{"compound": "intermetallic YCo5", "space_group": "P6/mmm", "system": "+0.75% [11-20]/[1-100] shear strain", "method": "DFT-PBEsol", "average distance from each atom to its closest neighbor [Å]": 2.457, "shortest center-to-vertex distance in the Co coordination polyhedron [Å]": 2.388, "first-shell Co bond distance (max.) [Å]": 2.422}
{"compound": "NbFeSb", "space_group": "P63mc", "system": "on the lattice of HfFeSb", "method": "WC", "calculated Eg [eV]": 0.2, "experiment": "unstrained NbFeSb (F-43m): band gap = 0.51 eV (at an unstated temperature, from high-temperature transport measurements)"}
{"compound": "titanium palladium gallium antimonide (Ti2Pd2GaSb)", "space_group": "Ama2", "system": "external pressure of 2.5 GPa", "method": "DFT (r2SCAN)", "mean atomic volume [Å³ per atom]": 18}
{"compound": "potassium silver oxide (KAgO2)", "space_group": "C2/m", "method": "SevenNet-l3i5 (machine-learned potential)", "VRH shear modulus G [GPa]": 16.11, "Young's modulus (Voigt–Reuss–Hill average) [GPa]": 42.41, "energy relative to the Pmmm phase [meV atom⁻¹]": -2.49, "Poisson's ratio νH in the Hill approximation": 0.317, "polycrystalline longitudinal elastic wave velocity vl [km s⁻¹]": 3.755, "transverse acoustic velocity vT in polycrystalline form [km s⁻¹]": 1.946}
{"compound": "intermetallic Fe8Al", "space_group": "I4/mmm", "method": "PET-OMat-S (machine-learned potential)", "elastic stiffness constant C44 [GPa]": 107.8, "Poisson's ratio νH in the Hill approximation": 0.259, "polycrystalline longitudinal elastic wave velocity vl [km s⁻¹]": 5.640, "transverse acoustic velocity vT in polycrystalline form [km s⁻¹]": 3.215, "Debye temperature derived from elastic moduli [K]": 470.1}
{"compound": "Fe2Co5Ni", "space_group": "I4/mmm", "method": "DFT (LDA)", "elastic stiffness constant C13 [GPa]": 185.4, "elastic stiffness constant C33 [GPa]": 300.0, "elastic stiffness constant C44 [GPa]": 176.1, "largest atomic spin magnetic moment [μB]": 2.332, "MAE (positive for easy axis) [meV atom⁻¹]": -0.014, "Ku [MJ/m³]": -0.225}
{"compound": "ordered Cd0.4Hg0.4Zn0.2Se", "space_group": "I-4m2", "system": "[001] axis strained uniaxially by -1%", "method": "DFT (r2SCAN)", "mean atomic volume [Å³ per atom]": 28}
{"compound": "ordered TaW0.5Mo0.5Co4", "space_group": "P3m1", "method": "DFT (r2SCAN)", "formation energy per atom [eV per atom]": 0.0}
{"compound": "AgYS2O8", "space_group": "C2/m", "method": "DFT-PBEsol", "average electron effective mass [mₑ]": 0.70}
{"compound": "Mg3Y3AgCuZn", "space_group": "P-6", "method": "DFT-PBEsol", "mean atomic volume [Å³ per atom]": 22}
{"compound": "CaPt2GaSi", "space_group": "P4/nmm", "method": "hybrid DFT (HSE06)", "density of electronic states g(E) within roughly 0.2 eV on either side of the Fermi level [states/eV per atom]": 0.425}
{"compound": "HgSnSeTe", "space_group": "P63mc", "method": "hybrid DFT (HSE06)", "average electron effective mass [mₑ]": 0.16}